- LiMnSe₂ [#164]: r²SCAN (remark: the magnetic order is undecided) max. atomic moment 3.97 μ_B, saturation magnetization 0.61 T, magnitude of the spin polarisation P at the Fermi energy 100 %, ferromagnetic stabilization energy relative to the lowest competing magnetic order 0.0 meV per magnetic atom
- Ba2NiSbO6 [Fm-3m]: r²SCAN+U crystallographic density Dx 6.89 g/cm^3, density of states at the Fermi energy 0.52 per eV per atom
- ReNi2Ir [Pmmn]: r²SCAN volume per atom 12.4 Å^3/atom
- CeAl₈ [#139]: r²SCAN max. atomic moment 0.86 μ_B, saturation magnetization 0.00 T, magnitude of the spin polarisation P at the Fermi energy 0.0 %, ferromagnetic stabilization energy relative to the lowest competing magnetic order -6 meV per magnetic atom
- LiMgH₃ [#161]: HSE computed energy gap 5.14 eV
- Mn2TeSe [R3m]: r²SCAN computed energy gap 1.72 eV [measured: Mn2TeSe (alloy, P63mc): band gap 2.7 eV (film, UV-visible optical transmission)]
- K5InTe4 [I-4]: r²SCAN+rVV10 volume per atom 44.5 Å^3/atom
- RbLi2TaO4 [Ama2]: r²SCAN total magnetic moment per atom 0.00 μB/atom
- Ba₄PbBiO₈ [#65]: r²SCAN ΔHf -2.22 eV atom⁻¹
- AgMnF₆ [#2], element: Li: r²SCAN+U computed Eg after Li filling 1.49 eV
- CsLiCd₂Te₃ [#17]: r²SCAN+rVV10 total magnetic moment per atom 0.00 μB/atom
- Cs4Pb9 [I4mm]: GGA-PBE computed Eg (direct) 1.11 eV